{"compound": "TiO₂ (titanium dioxide)", "space_group": "P4₂/nmc", "method": "PBE", "calculated band gap [eV]": 2.47, "experiment": "TiO2 (anatase, I41/amd): band gap 3.14 eV (powder, single-beam photoacoustic spectroscopy)"}
{"compound": "NaGaSi₂O₆", "space_group": "C2/c", "system": "under uniaxial strain of +0.75% in the [100] direction", "method": "PBE", "energy relative to the unstrained structure [meV/atom]": 0.219, "stress along the uniaxial loading direction (positive for tension) [GPa]": 1.096}
{"compound": "MoReS₄", "system": "2D slab, ε_biax = +4% in plane", "method": "optB88-vdW", "density of states N(E) averaged over approximately EF ± 0.2 eV [states/eV per atom]": 0.428, "energy relative to the unstrained structure [meV/atom]": 23.11, "average in-plane stress σ2D (+ tensile, − compressive) [N/m]": 3.427}
{"compound": "HfTaC₂", "space_group": "R3̄m", "method": "vdW-DF2", "density of states N(E) averaged over approximately EF ± 0.2 eV [states/eV per atom]": 0.252}
{"compound": "cubic tungsten trioxide", "method": "AM05", "speed of sound (shear waves, polycrystal) [km s⁻¹]": 4.337, "elastic-constant Debye temperature TD [K]": 598.5, "experiment": "WO3 (phase not stated): Debye temperature 380 K (1 to 55 K, calorimetric, heat capacity)"}
{"compound": "Cu2CdSiSe4", "space_group": "I-4", "system": "+2.4% biaxial strain in the (001) plane", "method": "PET-OMAD-S (machine-learned potential)", "atomic volume [Å3/atom]": 22.3}
{"compound": "Li₃As (lithium arsenide)", "space_group": "P6/mmm", "method": "PBEsol", "harmonic mean of the directional hole effective masses [m_0]": 0.578}
{"compound": "Co₃NiSi₈", "space_group": "Pmmm", "system": "under uniaxial strain of +2% in the [001] direction", "method": "GFN1-xTB (tight binding)", "atomic volume [Å3/atom]": 14.0}
{"compound": "w-BN", "space_group": "P63mc", "system": "-1% biaxial strain in the (10-10) plane", "method": "non-SCC DFTB (tight binding)", "minimum optical phonon frequency ω_min at the Γ point (imaginary modes negative) [cm-1]": 468.1}
{"compound": "Cd₂Zn₂S₃Se", "space_group": "P3m1", "method": "HSE06", "calculated band gap [eV]": 2.25}
{"compound": "EuSnN2", "space_group": "P3m1", "system": "+0.8% biaxial strain in the (0001) plane", "method": "PBE", "total magnetic moment per atom [μB per atom]": 1.65}
{"compound": "La₂HgSnO₆", "space_group": "R3̄", "method": "SevenNet-l3i5 (machine-learned potential)", "minimum optical phonon frequency ω_min at the Γ point (imaginary modes negative) [cm-1]": 56.40}
{"compound": "Cd₃SeTe₂", "space_group": "I4̄m2", "system": "-0.8% (001) biaxial strain", "method": "PBE0@PBE", "remark": "doubtful: the k-mesh, or the interpolation on it, may be too coarse", "calculated band gap [eV]": 1.99}
{"compound": "CuNiSeTe", "space_group": "R3m", "system": "at 8 GPa", "method": "PBE", "calculated band gap [eV]": 0.00}
{"compound": "NiZnAl2", "space_group": "P21/m", "system": "-1% biaxial strain in the (010) plane", "method": "PBE", "longest Ni–X distance (X = first-shell neighbor) [Å]": 2.960, "out-of-plane strain normal to (010) [%]": 1.253}
{"compound": "Sc₂InN₃", "space_group": "I4/mmm", "method": "LDA", "atomic volume [Å3/atom]": 11.4}